Simulation summary

Compound  expt.  Theory  Volume [Å³/atom]
1T-Nb2CS2  volume 15.82 Å³/atom (diffraction)  PBE+D3(BJ)  15.3